| compound | symmetry | system | expt. | functional | remark | result |
|---|---|---|---|---|---|---|
| AlOBr | Pmmn | - | - | r²SCAN+D3(BJ) | - | G_H 36.62 GPa; Hill Young's modulus E_H 89.17 GPa; Voigt-Reuss-Hill Poisson ratio ν_VRH 0.217 |
| Hg9Li | Pmmm | on the lattice of Ag9Li | - | PBEsol | - | G_H 18.00 GPa; Hill Young's modulus E_H 52.61 GPa; Voigt-Reuss-Hill Poisson ratio ν_VRH 0.461; longitudinal acoustic velocity (polycrystalline average) 3.694 km/s; shear sound speed (polycrystalline) 0.993 km/s; Debye temperature Θ_D from the average sound velocity 132.5 K |
| Ti2PdNi3Al2 | P3m1, trigonal | - | - | PET-OMat-S (machine-learned potential) | - | G_H 52.01 GPa; Hill Young's modulus E_H 139.8 GPa; stiffness matrix element C11 238.2 GPa; stiffness matrix element C12 112.4 GPa; stiffness matrix element C13 98.50 GPa; stiffness matrix element C33 245.3 GPa |
| BaVMnP2 | C2, monoclinic | - | - | MACE-MPA-0 (machine-learned potential) | - | G_H 37.83 GPa; Hill Young's modulus E_H 95.48 GPa; highest Γ-point phonon frequency of the simulation cell 322.2 1/cm; total energy with respect to the I-4m2-ordered phase 7.062 meV/atom; Voigt-Reuss-Hill Poisson ratio ν_VRH 0.262; longitudinal acoustic velocity (polycrystalline average) 4.790 km/s |
| Sc4RuIr | I422 | at 4 GPa | - | PET-OMat-S (machine-learned potential) | - | G_H 29.05 GPa; Hill Young's modulus E_H 80.21 GPa; stiffness matrix element C11 158.4 GPa; stiffness matrix element C12 106.8 GPa; stiffness matrix element C13 68.89 GPa; stiffness matrix element C33 202.1 GPa |
| Ru2Co3Si10 | R-3m, rhombohedral | - | - | MACE-MPA-0 (machine-learned potential) | - | G_H 32.57 GPa; Hill Young's modulus E_H 91.94 GPa; stiffness matrix element C11 225.1 GPa; stiffness matrix element C12 143.6 GPa; stiffness matrix element C13 143.8 GPa; stiffness matrix element C33 247.8 GPa |
| KGdTe2 | R-3m | - | - | PBEsol | - | G_H 17.24 GPa; Hill Young's modulus E_H 43.15 GPa; stiffness matrix element C11 55.50 GPa; stiffness matrix element C12 15.19 GPa; stiffness matrix element C13 18.70 GPa; stiffness matrix element C33 44.70 GPa |
| CaLaAgSSe2 | Cmcm, orthorhombic | - | - | PBEsol | - | G_H 21.21 GPa; Hill Young's modulus E_H 56.11 GPa; Voigt-Reuss-Hill Poisson ratio ν_VRH 0.323; longitudinal acoustic velocity (polycrystalline average) 3.849 km/s; shear sound speed (polycrystalline) 1.969 km/s |
| As3Al2N3P2 | Cm, monoclinic | - | - | PET-OMat-S (machine-learned potential) | - | G_H 25.07 GPa; Hill Young's modulus E_H 62.76 GPa; Voigt-Reuss-Hill Poisson ratio ν_VRH 0.252; longitudinal acoustic velocity (polycrystalline average) 4.553 km/s; shear sound speed (polycrystalline) 2.623 km/s; Debye temperature Θ_D from the average sound velocity 334.4 K |
| Cd5HgS5Te | P3m1, trigonal | - | - | MACE-MPA-0 (machine-learned potential) | - | G_H 13.75 GPa; Hill Young's modulus E_H 37.42 GPa; stiffness matrix element C11 62.32 GPa; stiffness matrix element C12 37.11 GPa; stiffness matrix element C13 31.88 GPa; stiffness matrix element C33 77.18 GPa |
| Sc2MnS | Cmcm, orthorhombic | - | - | PET-OMat-S (machine-learned potential) | doubtful: it relaxed to a cell whose proportions differ from the given one's by over 8% | G_H 45.59 GPa; Hill Young's modulus E_H 116.5 GPa; Voigt-Reuss-Hill Poisson ratio ν_VRH 0.278; longitudinal acoustic velocity (polycrystalline average) 6.012 km/s; shear sound speed (polycrystalline) 3.333 km/s; Debye temperature Θ_D from the average sound velocity 422.6 K |
| Zr2Ta2NbNi | C2/m, monoclinic | - | - | PET-OMat-S (machine-learned potential) | - | G_H 34.02 GPa; Hill Young's modulus E_H 94.54 GPa; Voigt-Reuss-Hill Poisson ratio ν_VRH 0.390; longitudinal acoustic velocity (polycrystalline average) 4.293 km/s; shear sound speed (polycrystalline) 1.826 km/s; Debye temperature Θ_D from the average sound velocity 230.8 K |
| CrRuPd6 | P4/mmm, tetragonal | - | - | r²SCAN | doubtful | G_H 65.01 GPa; Hill Young's modulus E_H 173.9 GPa; stiffness matrix element C11 283.6 GPa; stiffness matrix element C12 101.2 GPa; stiffness matrix element C13 150.3 GPa; stiffness matrix element C33 237.6 GPa |
| Ca4AsSe2Cl | I4/mmm | - | - | MACE-MPA-0 (machine-learned potential) | - | G_H 28.53 GPa; Hill Young's modulus E_H 70.44 GPa; stiffness matrix element C11 104.4 GPa; stiffness matrix element C12 22.20 GPa; stiffness matrix element C13 19.15 GPa; stiffness matrix element C33 73.62 GPa |
| rhombohedral perovskite lanthanum aluminium oxide | - | - | C13 93 GPa (Brillouin scattering and ultrasound), C33 411 GPa (Brillouin scattering and ultrasound), C44 121 GPa (Brillouin scattering and ultrasound) | r²SCAN | - | G_H 86.17 GPa; Hill Young's modulus E_H 226.4 GPa; stiffness matrix element C13 95.46 GPa; stiffness matrix element C33 430.3 GPa; stiffness matrix element C44 110.5 GPa |
| TaRhCoZn | F-43m, cubic | - | - | r²SCAN | doubtful: the cell is unstable against strain in DFT | G_H 73.87 GPa; Hill Young's modulus E_H 198.1 GPa; stiffness matrix element C11 258.2 GPa; stiffness matrix element C12 182.3 GPa; stiffness matrix element C44 115.2 GPa; Voigt-Reuss-Hill Poisson ratio ν_VRH 0.341 |
| Y2AlSi | Amm2, orthorhombic | - | - | MACE-MPA-0 (machine-learned potential) | - | G_H 47.16 GPa; Hill Young's modulus E_H 115.3 GPa; Voigt-Reuss-Hill Poisson ratio ν_VRH 0.222; longitudinal acoustic velocity (polycrystalline average) 5.649 km/s; shear sound speed (polycrystalline) 3.376 km/s; Debye temperature Θ_D from the average sound velocity 389.1 K |
| SiSb4Se7 | P-3m1, trigonal | on the lattice of SiBi4Se7 | - | rVV10 | - | G_H 19.34 GPa; Hill Young's modulus E_H 46.93 GPa; stiffness matrix element C11 74.05 GPa; stiffness matrix element C12 17.12 GPa; stiffness matrix element C13 14.57 GPa; stiffness matrix element C33 29.30 GPa |
| CsRb3P2Cl10 | Pmm2, orthorhombic | - | - | r²SCAN | - | G_H 7.12 GPa; Hill Young's modulus E_H 17.98 GPa; Voigt-Reuss-Hill Poisson ratio ν_VRH 0.263; longitudinal acoustic velocity (polycrystalline average) 2.882 km/s; shear sound speed (polycrystalline) 1.634 km/s |
| V3PdN | Pm-3m | - | - | MACE-MPA-0 (machine-learned potential) | - | G_H 81.94 GPa; Hill Young's modulus E_H 217.8 GPa; stiffness matrix element C11 340.1 GPa; stiffness matrix element C12 148.9 GPa; stiffness matrix element C44 73.91 GPa; Voigt-Reuss-Hill Poisson ratio ν_VRH 0.329 |
| Pd5AuIn4 | P4/mmm | - | - | MACE-MPA-0 (machine-learned potential) | - | G_H 19.21 GPa; Hill Young's modulus E_H 54.49 GPa; stiffness matrix element C11 113.6 GPa; stiffness matrix element C12 110.8 GPa; stiffness matrix element C13 103.1 GPa; stiffness matrix element C33 137.9 GPa |
| NaCaLaBr6 | P3, trigonal | on the lattice of NaPbLaBr6 | - | r²SCAN | - | G_H 12.28 GPa; Hill Young's modulus E_H 32.38 GPa; stiffness matrix element C11 43.45 GPa; stiffness matrix element C12 18.64 GPa; stiffness matrix element C13 26.13 GPa |
| ZnHg4S2Se3 | I-4m2 | - | - | SevenNet-l3i5 (machine-learned potential) | - | G_H 14.33 GPa; Hill Young's modulus E_H 39.08 GPa; stiffness matrix element C11 68.71 GPa; stiffness matrix element C12 30.60 GPa; stiffness matrix element C13 42.76 GPa; stiffness matrix element C33 61.19 GPa |
| TiRuRhB | F-43m, cubic | - | - | PET-OMat-S (machine-learned potential) | - | G_H 74.36 GPa; Hill Young's modulus E_H 202.7 GPa; stiffness matrix element C11 400.6 GPa; stiffness matrix element C12 170.2 GPa; stiffness matrix element C44 55.07 GPa; Voigt-Reuss-Hill Poisson ratio ν_VRH 0.363 |
| InGaSb2 | P3m1 | - | - | vdW-DF2 | - | G_H 17.56 GPa; Hill Young's modulus E_H 44.03 GPa; stiffness matrix element C11 54.51 GPa; stiffness matrix element C12 20.29 GPa; stiffness matrix element C13 12.94 GPa; stiffness matrix element C33 67.14 GPa |
| CaYLi2Ga2 | P-3m1, trigonal | - | - | PET-OMat-S (machine-learned potential) | - | G_H 19.67 GPa; Hill Young's modulus E_H 49.22 GPa; stiffness matrix element C11 74.87 GPa; stiffness matrix element C12 22.58 GPa; stiffness matrix element C13 15.24 GPa; stiffness matrix element C33 49.17 GPa |
| In2Al5As6Sb | R3m, rhombohedral | - | - | PET-MAD-S 1.6 (machine-learned potential) | - | G_H 32.61 GPa; Hill Young's modulus E_H 83.19 GPa; stiffness matrix element C11 108.5 GPa; stiffness matrix element C12 39.50 GPa; stiffness matrix element C13 33.63 GPa; stiffness matrix element C33 125.7 GPa |
| Re3SnS4Te4 | R3m, rhombohedral | - | - | MACE-MPA-0 (machine-learned potential) | - | G_H 13.54 GPa; Hill Young's modulus E_H 34.38 GPa; stiffness matrix element C11 75.68 GPa; stiffness matrix element C12 30.22 GPa; stiffness matrix element C13 12.26 GPa; stiffness matrix element C33 19.55 GPa |
| Co3Ni4Pt | P2/m | - | - | EAM (force field) | - | G_H 69.27 GPa; Hill Young's modulus E_H 185.1 GPa; Voigt-Reuss-Hill Poisson ratio ν_VRH 0.336; longitudinal acoustic velocity (polycrystalline average) 5.006 km/s; shear sound speed (polycrystalline) 2.489 km/s; Debye temperature Θ_D from the average sound velocity 371.0 K |
| PdIn2 | I4/mcm, tetragonal | - | - | MACE-MPA-0 (machine-learned potential) | - | G_H 25.15 GPa; Hill Young's modulus E_H 67.10 GPa; stiffness matrix element C11 104.4 GPa; stiffness matrix element C12 62.34 GPa; stiffness matrix element C13 44.81 GPa; stiffness matrix element C33 97.23 GPa |
| Ti4PtNiAl6 | Imm2, orthorhombic | - | - | MACE-MPA-0 (machine-learned potential) | - | G_H 67.15 GPa; Hill Young's modulus E_H 173.5 GPa; Voigt-Reuss-Hill Poisson ratio ν_VRH 0.292; longitudinal acoustic velocity (polycrystalline average) 6.432 km/s; shear sound speed (polycrystalline) 3.486 km/s; Debye temperature Θ_D from the average sound velocity 467.5 K |
| KBaTeF | P4/nmm, tetragonal | - | - | PET-MAD-S 1.6+D3(BJ) (machine-learned potential) | - | G_H 14.90 GPa; Hill Young's modulus E_H 38.41 GPa; stiffness matrix element C11 54.59 GPa; stiffness matrix element C12 10.23 GPa; stiffness matrix element C13 25.16 GPa; stiffness matrix element C33 42.47 GPa |